Simulation summary

- orthorhombic GdScO3: r2SCAN+D4 mean atomic volume 12.4 A^3/atom [measured: volume 12.47 Å³/atom (diffraction)]
- ZnMn2O4 (space group I4_1/amd): vdW-DF3-opt2 ΔE_f -1.78 eV atom⁻¹ [measured: formation enthalpy -1337 kJ/mol (hetaerolite, 298.15 K)]
- chalcopyrite AgAlS2: B3LYP mean atomic volume 22.3 A^3/atom [measured: volume 20.80 Å³/atom (diffraction)]
- La2Ti2O7 (space group P21), on the r2SCAN structure: r2SCANh theoretical energy band gap 4.19 eV [measured: optical gap 4.0 eV]
- gamma'-MoC (space group P6_3/mmc): RPBE mean atomic volume 10.6 A^3/atom
- BaMn2As2 (space group I4/mmm), on the r2SCAN structure: r2SCAN with its own U and V spin magnetic moment μ_S on the manganese atom 4.39 μ_B [measured: ordered moment 3.88 μB (tetragonal ThCr2Si2-type, for Mn, 10 K, neutron powder diffraction)]
- Ce2O3 (space group P-3m1), geometry optimized at the r²SCAN+U level: B3LYP theoretical minimum direct band gap 3.22 eV [measured: band gap 2.4 eV]
- BiTeI (space group P3m1): HSE06 theoretical minimum direct band gap 1.97 eV [measured: BiTeI (P-3m1): band gap 0.38 eV]